First-principles data

With PBEsol, we obtain for TiV2CrN4 (Cmmm) (remark: doubtful) a lattice constant a of 5.767 Å, a lattice constant b of 8.251 Å, a lattice constant c of 2.926 Å, a density of 6.148 g/cm³ and a mean distance to the nearest neighbour of 2.045 Å. Calculations on K3MoS4 (I-43m) with r2SCAN yield a lattice constant a of 7.695 Å, a density of 2.489 g/cm³ and a mean distance to the nearest neighbour of 2.583 Å. With HSE06+D3, we obtain for Mg3Sn2ZnO6 (P4mm) (at 6 GPa) a lattice constant a of 3.811 Å, a lattice constant c of 11.21 Å, a density of 4.811 g/cm³, a mean distance to the nearest neighbour of 2.002 Å, a shortest distance from O to its first shell of neighbours of 1.912 Å and a longest distance from O to its first shell of neighbours of 2.177 Å. Calculations on NbMoSe4 (P-3m1) (-3% strain applied along the [11-20] axis) with r²SCAN+D3(BJ) yield a lattice constant a of 3.376 Å, a lattice constant c of 25.90 Å, a density of 6.690 g/cm³, a mean distance to the nearest neighbour of 2.546 Å, a shortest distance from Mo to its first shell of neighbours of 2.525 Å and a longest distance from Mo to its first shell of neighbours of 2.553 Å. With HSE06, we obtain for Ga4SiC4 (P6_3mc) a lattice constant a of 3.298 Å, a lattice constant c of 22.66 Å, a density of 5.525 g/cm³, a mean distance to the nearest neighbour of 1.964 Å, a shortest distance from C to its first shell of neighbours of 1.882 Å and a longest distance from C to its first shell of neighbours of 2.166 Å. Calculations on GeSi7 (R-3m) (+0.8% equibiaxial strain in (0001)) with r2SCAN yield a lattice constant a of 4.943 Å, a lattice constant c of 24.76 Å, a density of 2.560 g/cm³, a mean distance to the nearest neighbour of 2.469 Å, a shortest distance from Si to its first shell of neighbours of 2.455 Å and a longest distance from Si to its first shell of neighbours of 2.563 Å. Calculations on W2MoS4Te2 (Cm) (-1% strain applied along the [010] axis) with r²SCAN+D3(BJ) yield a lattice constant a of 17.04 Å, a lattice constant b of 3.256 Å, a lattice constant c of 6.825 Å, a density of 7.713 g/cm³, a mean distance to the nearest neighbour of 2.471 Å and a shortest distance from Te to its first shell of neighbours of 2.703 Å. Calculations on Sn5SiC4 (Cm) (at 4 GPa) with r2SCAN yield a lattice constant a of 10.35 Å, a lattice constant b of 3.472 Å, a lattice constant c of 9.726 Å, a density of 6.718 g/cm³, a mean distance to the nearest neighbour of 2.029 Å and a shortest distance from Si to its first shell of neighbours of 2.756 Å. With HSE06, we obtain for Mg2YBiO6 (R3) a lattice constant a of 5.389 Å, a lattice constant c of 14.46 Å, a density of 6.061 g/cm³ and a mean distance to the nearest neighbour of 2.068 Å. Calculations on CaMn2O5 (Pmmn) (+1% strain applied along the [001] axis) with r2SCAN yield a lattice constant a of 3.733 Å, a lattice constant b of 11.60 Å, a lattice constant c of 3.836 Å, a density of 4.596 g/cm³, a mean distance to the nearest neighbour of 1.894 Å and a shortest distance from O to its first shell of neighbours of 1.762 Å. Calculations on Ti2Pt3S3Se7 (P3m1) with r²SCAN+D3(BJ) yield a lattice constant a of 3.608 Å, a lattice constant c of 27.82 Å, a density of 7.043 g/cm³, a mean distance to the nearest neighbour of 2.482 Å, a shortest distance from Se to its first shell of neighbours of 2.479 Å and a longest distance from Se to its first shell of neighbours of 2.583 Å. Calculations on PtTaF6 (C2/m) with r²SCAN+rVV10 yield a lattice constant a of 8.102 Å, a lattice constant b of 6.051 Å, a lattice constant c of 4.920 Å, a density of 7.079 g/cm³, a mean distance to the nearest neighbour of 1.949 Å and a β of the conventional cell of 107.6 °. Calculations on MnHg3Se4 (P-43m) (+0.5% equibiaxial strain in (111)) with PBEsol yield a lattice constant a of 6.054 Å, a density of 7.281 g/cm³, a mean distance to the nearest neighbour of 2.560 Å, a shortest distance from Mn to its first shell of neighbours of 2.494 Å, a longest distance from Mn to its first shell of neighbours of 2.498 Å and a strain normal to the (111) plane of -0.489 %. With r²SCAN+rVV10, we obtain for alpha-SnSe (Pnma) (-1.5% uniaxial strain along [001]) a lattice constant a of 11.63 Å, a lattice constant b of 4.154 Å, a lattice constant c of 4.504 Å, a density of 6.033 g/cm³, a mean distance to the nearest neighbour of 2.751 Å and a shortest distance from Se to its first shell of neighbours of 2.751 Å. Measurements on SnSe (low-temperature orthorhombic, Pnma) find a = 11.53 Å (Pnma setting, powder XRD, on the paper's own axes). Measurements on unstrained SnSe (orthorhombic, Pnma) find a density of 6.179 g/cm³ (300 K). Calculations on φ-AgIn2 (+1.5% strain applied along the [001] axis) with r2SCAN (remark: doubtful: the k-mesh, or the interpolation on it, may be too coarse) yield a lattice constant a of 6.825 Å, a lattice constant c of 5.821 Å and a shortest distance from Ag to its first shell of neighbours of 2.911 Å. In the lab, unstrained AgIn2 (CuAl2 type, I4/mcm) shows a = 6.883, c = 5.615 Å. Calculations on Li3Ag2Cu (Amm2) (-3% equibiaxial strain in (001)) with r2SCAN yield a lattice constant a of 4.321 Å, a lattice constant b of 2.737 Å, a lattice constant c of 14.97 Å, a density of 5.628 g/cm³, a mean distance to the nearest neighbour of 2.668 Å and a shortest distance from Ag to its first shell of neighbours of 2.649 Å.